DFT results

crystal  space group  case  method  remark  result  observed
ordered GaP0.5As0.5  Cm, No. 8  neutral As vacancy (VAs) (site 2 of 2), 32-atom cell  PBEsol+D3(BJ)  -  calculated widest DOS gap near the Fermi level EF 0.761 eV; calculated energy gap between occupied and unoccupied states 0.000 eV  undoped GaP0.5As0.5 (alloy, F-43m): band gap = 2.05 eV
Sc2BiSbSe4Te2  P1, No. 1  -  HSE06  -  calculated widest DOS gap near the Fermi level EF 0.927 eV; calculated energy gap between occupied and unoccupied states 0.927 eV  -
tetragonal lead titanate  -  neutral Pb vacancy (VPb), under +2% of biaxial strain in the (001) plane, 40-atom cell  PBEsol  -  calculated widest DOS gap near the Fermi level EF 1.847 eV; calculated energy gap between occupied and unoccupied states 0.000 eV  -
MgZnO2  R-3m  under -1.5% of biaxial strain in the (0001) plane ({111} on the underlying cubic axes)  r2SCAN  -  calculated widest DOS gap near the Fermi level EF 3.473 eV; calculated energy gap between occupied and unoccupied states 3.473 eV  Mg0.5Zn0.5O (alloy): band gap = 4.5 eV (film)
InPS4  I-4, No. 82  Si substitutional on P (SiP), 1 in 5  r2SCAN+D3(BJ)-ATM  -  calculated widest DOS gap near the Fermi level EF 2.873 eV; calculated energy gap between occupied and unoccupied states 0.000 eV  undoped InPS4 (I-4): band gap = 3.44 eV
ordered Ga0.5Al0.5As  Cm, No. 8  neutral Ga vacancy (VGa) (site 2 of 3), 36-atom cell  LDA  doubtful: the moment doesn't fit the electron count, so bands are partly filled on this k-mesh  calculated widest DOS gap near the Fermi level EF 0.643 eV; calculated energy gap between occupied and unoccupied states 0.000 eV  -
Mg3SSeTe  Imm2  -  r2SCANh  -  calculated widest DOS gap near the Fermi level EF 3.028 eV; calculated energy gap between occupied and unoccupied states 3.028 eV  -
ordered Bi2S0.5Se2.5  -  freestanding sheet  PBE0@PBE  -  calculated widest DOS gap near the Fermi level EF 2.080 eV; calculated energy gap between occupied and unoccupied states 2.080 eV  -
Sc2TiSiO7  Cm, No. 8  neutral O vacancy (VO) (site 4 of 5), 33-atom cell  PBEsol  -  calculated widest DOS gap near the Fermi level EF 2.862 eV; calculated energy gap between occupied and unoccupied states 1.081 eV  -
olivine-type magnesium thioaluminate  -  neutral Mg vacancy (VMg), 28-atom cell  PBEsol+D3(BJ)  doubtful: the moment doesn't fit the electron count, so bands are partly filled on this k-mesh  calculated widest DOS gap near the Fermi level EF 2.825 eV; calculated energy gap between occupied and unoccupied states 0.000 eV  MgAl2S4 (Pnma): optical gap = 4.33 eV (at 13 K, by optical absorption, on a single crystal)
ordered Mo0.5W0.5SSe  P3m1, No. 156  -  HSE06@PBE  -  calculated widest DOS gap near the Fermi level EF 1.150 eV; calculated energy gap between occupied and unoccupied states 1.150 eV  Mo0.5W0.5SSe (alloy, P63/mmc): optical gap = 1.74 eV (nanostructure, UV-Vis absorbance)
Al4SbPAs2  Pm  neutral P vacancy, 32-atom cell  LAK  -  calculated widest DOS gap near the Fermi level EF 0.275 eV; calculated energy gap between occupied and unoccupied states 0.275 eV  -
ordered Ge0.25Si0.75O2  P2/m, No. 10  neutral Ge vacancy (VGe), 48-atom cell  PBEsol  doubtful: the moment doesn't fit the electron count, so bands are partly filled on this k-mesh  calculated widest DOS gap near the Fermi level EF 3.879 eV; calculated energy gap between occupied and unoccupied states 0.000 eV  -
SnSi5Ge6  P3m1, No. 156  -  HSE06  -  calculated widest DOS gap near the Fermi level EF 0.343 eV; calculated energy gap between occupied and unoccupied states 0.343 eV  -
MgAl2S2Se2  I41md, No. 109  -  r2SCAN  -  calculated widest DOS gap near the Fermi level EF 2.247 eV; calculated energy gap between occupied and unoccupied states 2.247 eV  -
ordered Hf0.25Zr0.25Ti0.5O2  P2, No. 3  -  HSE06  -  calculated widest DOS gap near the Fermi level EF 4.247 eV; calculated energy gap between occupied and unoccupied states 4.247 eV  -
ordered CuAl0.5Ga0.5Se2  I-4, No. 82  neutral Cu on the Al site (CuAl), 40-atom cell  PBE+D3  -  calculated widest DOS gap near the Fermi level EF 0.567 eV; calculated energy gap between occupied and unoccupied states 0.000 eV  undoped CuAl0.5Ga0.5Se2 (alloy): band gap = 2.21 eV (single crystal, 10 K, from A exciton series, wavelength-modulated reflectivity)
Zn7S4Se2Te  R3m  neutral S vacancy (site 3 of 4), 42-atom cell  HSE06@PBE  -  calculated widest DOS gap near the Fermi level EF 0.860 eV; calculated energy gap between occupied and unoccupied states 0.860 eV  -
Cu3In2AlO6  C2/m  neutral O vacancy (next to 1 Al and 1 Cu), 36-atom cell  PBEsol0  -  calculated widest DOS gap near the Fermi level EF 3.345 eV; calculated energy gap between occupied and unoccupied states 3.345 eV  -
cesium dichloroiodide  R-3m, No. 166  neutral Cl vacancy (VCl), 32-atom cell  PBEsol  -  calculated widest DOS gap near the Fermi level EF 1.095 eV; calculated energy gap between occupied and unoccupied states 0.680 eV  -
ordered Ge0.5Si0.5O2  C2221, No. 20  vanadium substitutional on Ge, 1 in 4  PBE  -  calculated widest DOS gap near the Fermi level EF 2.920 eV; calculated energy gap between occupied and unoccupied states 0.387 eV  -
carbon  I41/amd, No. 141  under -1% of biaxial strain in the (001) plane  WC  -  calculated widest DOS gap near the Fermi level EF 3.981 eV; calculated energy gap between occupied and unoccupied states 3.981 eV  unstrained C (diamond, Fd-3m): band gap = 5.5 eV
Ge3Si11  Cm, No. 8  -  r2SCAN0  -  calculated widest DOS gap near the Fermi level EF 1.763 eV; calculated energy gap between occupied and unoccupied states 1.763 eV  -
ordered Sn0.75Si0.25S2  -  freestanding sheet  PBE  -  calculated widest DOS gap near the Fermi level EF 1.220 eV; calculated energy gap between occupied and unoccupied states 1.220 eV  -
ordered Cs0.5K0.5Br0.5I0.5  Pmm2, No. 25  under +1% of biaxial strain in the (100) plane (on the ordered crystal's own axes)  HSE06  -  calculated widest DOS gap near the Fermi level EF 5.111 eV; calculated energy gap between occupied and unoccupied states 5.111 eV  -
HgZn5S3Se3  P3m1  Al substituting for Zn (site 5 of 5), 6.67% Al  PBEsol  -  calculated widest DOS gap near the Fermi level EF 0.475 eV; calculated energy gap between occupied and unoccupied states 0.000 eV  -
zirconia  P42/nmc, No. 137  P substitutional on O (PO), 1 in 16  RPBE  -  calculated widest DOS gap near the Fermi level EF 1.450 eV; calculated energy gap between occupied and unoccupied states 0.316 eV  undoped ZrO2 (tetragonal, P42/nmc): band gap = 5.8 eV
cubic strontium titanate  -  -  mBJ  -  calculated widest DOS gap near the Fermi level EF 2.765 eV; calculated energy gap between occupied and unoccupied states 2.765 eV  band gap = 3.2 eV (bulk)
Y3ScIn4Al4N12  P3m1, No. 156  neutral Y on the In site (YIn) (site 1 of 2), 24-atom cell  HSE03  -  calculated widest DOS gap near the Fermi level EF 2.307 eV; calculated energy gap between occupied and unoccupied states 2.307 eV  -
BiSbTe3  -  neutral Te vacancy (VTe) (next to 2 Bi and 1 Sb) in a sheet, 20-atom cell  HSE06  -  calculated widest DOS gap near the Fermi level EF 0.533 eV; calculated energy gap between occupied and unoccupied states 0.533 eV  -
1T-SnSSe  -  P substitutional on Se (PSe), under +0.75% of biaxial strain in the (0001) plane, 11.1% P  HSE06  -  calculated widest DOS gap near the Fermi level EF 0.719 eV; calculated energy gap between occupied and unoccupied states 0.273 eV  SnSSe (alloy, P-3m1): band gap = 1.59 eV (nanostructure, diffuse reflectance)
MgSnO2  Pm  In substituting for Mg (site 2 of 3), 1 in 6  HSE06  doubtful  calculated widest DOS gap near the Fermi level EF 0.645 eV  -